Simulation summary

Within LDA, a 2D sheet of monoclinic SnSSe [C2/m] (2L) is found to have a VBM depth below vacuum of 6.31 eV.
the rhombohedral ZrNbBSi (11-20) surface [R3m] (5.1-Å-thick slab) was studied in PBE, where its workfunction equals 3.92 eV.
Within PET-OMat-S (machine-learned potential), orthorhombic Fe3Co [Immm] is found to have a formation enthalpy of -0.04 eV atom⁻¹.
In the lab, MgZnO2 (alloy, P63mc) shows a band gap of 4.5 eV (film). Within HSE06@PBE, the (11-20) surface of MgZnO2 [P-6m2] (7.0 Å film) is found to have a calculated energy band gap of 3.00 eV.
Within revPBE, a neutral Ni interstitial in 1T-NiTe2 [P-3m1] (27-atom cell, Ni-rich) (remark: doubtful: it includes the strain energy of another functional's geometry) is found to have an energy of formation of 0.63 eV.
As measured, HgTe (F-43m) has an electron affinity of 5.5 eV. the cubic mercury telluride (110) surface [F-43m] (6.9-Å-thick slab) was studied in PBEsol, where its electron affinity χ equals 4.11 eV.
cubic Ti4Co3IrSb4 [P-43m] was studied in PBEsol, where its V/N equals 17.1 Å^3/atom.
As substituting for Te in BiSbSe2Te [R3m] (1 in 7) was studied in r²SCAN+D3(BJ), where its unit-cell edge length a equals 4.143 Å, its c-axis lattice parameter equals 29.66 Å, its avg. dopant–NN distance (3 neighbors) equals 2.718 Å and its per-atom volume change ΔV/V_0 equals -1.601 %.
monoclinic VMoCo3Ni [C2] was studied in PET-OMat-S (machine-learned potential), where its V/N equals 11.8 Å^3/atom.
Within revPBE+D3(BJ), the (100) surface of Mg3H2Cl4 [I4/mmm] (7.3 Å film) is found to have a VBM depth below vacuum of 7.63 eV.
Within PBE, a neutral Mn vacancy in MnSO4 [Cmcm] (36-atom cell, from the pure elements) is found to have an energy of formation of 2.62 eV.
A (110)-cut slab of TiSnS4 (ca. 8 Å thick, in the ordered crystal's own setting) was studied in r²SCAN, where its electron affinity χ equals 5.46 eV.